Simulation summary

crystal & space group & system & functional & result & experiment \\
\hline
cubic perovskite AgMgF3 & Pm-3m & - & GGA-PBEsol & Voigt-Reuss-Hill Poisson ratio ν$_{VRH}$ 0.306; polycrystalline longitudinal sound velocity 5.170 km/s; transverse elastic wave velocity in the polycrystal 2.731 km/s; θ$_D$ from the mean sound velocity 396.8 K & - \\
clinopyroxene MgGeO3 & C2/c & +3.6% uniaxial strain along [001] & GGA-PBEsol & mean atomic volume 11.1 Å³/atom & unstrained MgGeO3 (C2/c): volume 10.88 Å³/atom (293 K, diffraction) \\
ordered Ge$_{0.875}$Sn$_{0.125}$ & P3m1 & biaxial ε$_∥$ = -1.5%, (0001) plane & GGA-PBE & calculated energy gap 0.00 eV & Ge0.875Sn0.125 (alloy, Fd-3m): band gap 0.44 eV (film, 295 K, micro-photoluminescence peak of the direct band-edge emission) \\
FeNbAs2Cl2 & P-6m2 & - & r²SCAN+rVV10 & average DOS within approximately ±0.2 eV of the Fermi level 0.547 states/eV per atom; spin polarization near E$_F$ -18.25 %; maximum local spin moment 2.206 Bohr magnetons & - \\
Li$_3$Al$_2$As$_2$ & C2/m & - & GGA-PBEsol & ⟨d⟩ from the As site to its 8 NNs 2.748 Å & - \\
beta-hafnium nitride chloride & - & biaxial ε$_∥$ = +2.4%, (0001) plane & PBEsol0 & calculated energy gap 3.94 eV & unstrained HfNCl (β, R-3m): band gap 3.5 eV (indirect, approximate) \\
Na2LiCr4O8 & Pmmn & - & PBE+U & total magnetic moment per atom 0.73 μ_B/atom & - \\
BC2P & P2221 & - & MACE-MPA-0 (machine-learned potential) & mean atomic volume 8.3 Å³/atom & - \\